Calculated properties

- Sc6CuP2 (space group P-62m): PET-OMat-S (machine-learned potential) volume 19.2 Å³/atom
- Hf2GeAs3 (space group P-4m2): SevenNet-0 (machine-learned potential) bulk modulus 119 GPa
- Ba2SrAs2O8 (space group R-3m): DFT (PBEsol) bulk modulus 81 GPa
- YBiO2I2 (space group P4mm): MACE-MPA-0+D3(BJ) (machine-learned potential) lowest optical phonon at the zone centre (negative if imaginary) 44.74 cm⁻¹
- Hf2TiS6 (space group C2/m): r²SCAN+rVV10 volume 21.4 Å³/atom
- MgCd3S3Se (space group P3m1): DFT (PBEsol) volume 25.1 Å³/atom
- zinc-blende beryllium selenide (space group F-43m), -0.8% biaxial strain in the (110) plane: DFT (PBEsol) energy relative to the unstrained cell 1.457 meV/atom, mean in-plane stress, positive in tension -1.468 GPa
- Ti3S2Se4 (space group P3m1), +1% biaxial strain in the (0001) plane: optB88-vdW density of states within about 0.2 eV of the Fermi level 0.245 states/eV per atom, energy relative to the unstrained cell 1.823 meV/atom, mean in-plane stress, positive in tension 1.349 GPa
- Sr2SiO4 (space group Fddd): AK13 mean electronic relative permittivity 2.719, long-wavelength refractive index (mean over directions) 1.649 [expt.: Sr2SiO4 (P21/c): refractive index 1.7275 (at 589 nm, least principal value, immersion)]
- YSbO4 (space group Cmmm): DFT (LDA) volume 12.8 Å³/atom
- BaMnWO6 (space group P312), -2% uniaxial strain along [11-20]: HSEsol largest spin moment on one atom 2.929 μB
- Cd3Se2S (space group Cmc2_1): DFT (r2SCAN) mean lattice thermal conductivity at 300 K 7.196 W/(m K), mean lattice thermal conductivity at 300 K with a single isotope of each element 7.367 W/(m K)
- LiNbO3-type ZnGeO3 (space group R3c), +1% uniaxial strain along [11-20]: hybrid DFT (HSE06) calculated band gap 3.62 eV
- Sr2Ag2SiGe (space group P4mm): DFT (r2SCAN) formation energy -0.35 eV/atom
- MoN2 (molybdenum dinitride) (space group P6_3/mmc), +2.4% uniaxial strain along [11-20], other dimensions held: DFT (PBEsol) calculated smallest direct gap 1.197 eV
- ordered Ge0.25Sn0.625Si0.125 (space group Cmm2), +1.5% biaxial strain in the (001) plane: DFT (r2SCAN) density of states within about 0.2 eV of the Fermi level 0.086 states/eV per atom, energy relative to the unstrained cell 3.282 meV/atom, mean in-plane stress, positive in tension 1.151 GPa
- KRhSe2 (space group R-3m): DFT (PBEsol) volume 22.3 Å³/atom
- Sr4Te2BrCl3 (space group Cm): r²SCAN+rVV10 energy of mixing from Sr2TeBr2 and Sr2TeCl2 in the P-3m1 structure 5.271 meV/atom
- BeCd3Te3S (space group Cm): AM05 volume 28.4 Å³/atom
- MnCo5Sb (space group P4/mmm): MACE-MPA-0 (machine-learned potential) formation energy 0.13 eV/atom
- NbTa2Mo5 (space group I4/mmm): DFT (PBEsol) lowest optical phonon at the zone centre (negative if imaginary) 144.8 cm⁻¹, resistivity from phonons at 300 K (in the basal plane) 4.385 μΩ cm, resistivity from phonons at 300 K (along c) 4.358 μΩ cm, electron-phonon coupling constant λ 0.250, electrons' mean free path at 300 K 18.35 nm
- SrAgSi3 (space group I4mm), -1.2% biaxial strain in the (110) plane: DFT (PBEsol) density of states within about 0.2 eV of the Fermi level 0.247 states/eV per atom, energy relative to the unstrained cell 2.204 meV/atom, mean in-plane stress, positive in tension -1.543 GPa
- SrCa2Zr3N6 (space group C2/m): DFT (PBEsol) formation energy -1.58 eV/atom
- GaAl3P3Sb (space group Pmm2): WC formation energy -0.39 eV/atom